First-principles data

1. orthorhombic La3CuO2S3 [Pnma, #62]: AM05 cell volume per atom 19 Å³/atom; vs experiment: volume 19.20 Å³/atom (diffraction)